Calculated properties

formula & symmetry & system & theory & theoretical smallest direct gap [eV] & experiment \\
\hline
monoclinic Mg2ZnTe3 & Cc & - & HSEsol & 2.752 & - \\
LiInSi2O6 clinopyroxene & - & - & DFT-HSE06 & 5.818 & - \\
trigonal InGeS3 & P-31m & isolated sheet, 1L nanosheet & HISS & 3.566 & - \\
W2Mo3S6Se4 & Cm & - & r²SCAN+D3(BJ) & 1.446 & - \\
monoclinic CdSnO3 & P21/m & (0 1 0) slab, 6.5 Å thick & HSEsol & 2.556 & bulk CdSnO3 (Pnma): band gap 3.0 eV (powder) \\
monoclinic PbGe2F6 & C2/m & (0 1 0) slab, 13.9 Å thick & DFT-HSE06 & 4.560 & - \\
tetragonal Cu2CrS4 & P-42m & isolated sheet, 3-layer & HISS & 1.641 & - \\
orthorhombic-I HfO2 & - & - & GW (G₀W₀@PBEsol) & 5.989 & HfO2 (monoclinic, P21/c): smallest direct gap 5.61 eV (powder, 300 K, diffuse reflectance) \\